Experimentally, Si2N2O (Cmc21) has a volume of 11.70 Å³/atom (diffraction). sinoite (Si2N2O) was studied in DFT-PBEsol, where its atomic volume equals 12.0 Å^3/atom.

Within DFT (r2SCAN), beta-tin Si is found to have a density of states within about 0.2 eV of the Fermi energy of 0.333 states/eV per atom and an average Fermi velocity of 13.38 10⁵ m/s.

In experiments on Pt2Si (I4/mmm), the formation enthalpy is -190 kJ/mol, or -0.64 eV/atom (298.15 K, calorimetry). Pt2Si (P6_3/mmc, #194) was studied in DFT-PBEsol, where its formation energy from the elements equals -0.48 eV per atom.

Within rigid-ion Morse (force field), Zn4GeSiO8 (I-4) is found to have a C44 of 69.06 GPa, a νH of 0.363, a longitudinal wave velocity of the polycrystalline aggregate of 6.217 km s⁻¹, a vt (polycrystal) of 2.883 km s⁻¹ and a Debye temperature (elastic) of 425.9 K.

Within PET-OMat-S (machine-learned potential), ordered Y3Sc0.5In0.5N4 (C2/m, #12) is found to have a lowest ω_opt(Γ) (< 0 if imaginary) of 89.58 cm^-1.

Within DFT (r2SCAN), Ta4Mo2RuCo (R-3m, #166) is found to have a net spin moment of 0.16 μ_B/atom.

Within HSE06@PBE, SnGe4SiN8 (C2/m) is found to have a computed band gap of 2.39 eV.

Within DFT-PBE, monoclinic CoSb2 (P2_1/c, #14) is found to have a density of states within about 0.4 eV of the Fermi energy of 0.264 states/eV per atom.